First-principles data

3R-gallium selenide, -2% (0001) biaxial strain; PBE+D3; harmonic mean of the directional hole effective masses 0.280 m₀; strain energy per atom 7.176 meV atom⁻¹; average in-plane stress (tensile positive) -2.298 GPa; vs expt.: GaSe (phase not stated): hole mass = 0.5 m_e (density-of-states, approximate value, p-type, Hall constant)
cadmium telluride, ε_[111] = -0.5%, uniaxial; r2SCAN+SOC; calculated minimum vertical band gap 0.899 eV; vs expt.: unstrained CdTe (cubic, F-43m): band gap = 1.44 eV (direct)
AgAl (Cmmm, orthorhombic); PET-OMAD-S (machine-learned potential); volume 16.4 Å³ per atom; vs expt.: AgAl (R-3m): volume = 17.18 Å³/atom (diffraction)
1:2 ordered perovskite barium magnesium niobate, ε_[0001] = -2.4%, uniaxial; PBE0@PBE; calculated band gap 5.27 eV
CdHg3Se4 (P-43m, cubic), -1% (001) biaxial strain; DFT-r2SCAN (remark: without LO-TO splitting); top zone-centre optical mode 178 cm^-1
PtAuAg2Zn4 (Pmmm, orthorhombic); PET-OMat-S (machine-learned potential) (remark: doubtful: it relaxed to a cell whose proportions differ from the given one's by over 8%); lowest optical-branch frequency at the BZ center (negative for an imaginary mode) 51.98 cm^-1
Pb2ZrTiO6 (Pmm2), started as Pmm2; DFT-r2SCAN; calculated minimum vertical band gap 2.714 eV
Co2ZrWO8 (Amm2, orthorhombic); PET-OMat-S (machine-learned potential) (remark: not the ground state); volume 13.7 Å³ per atom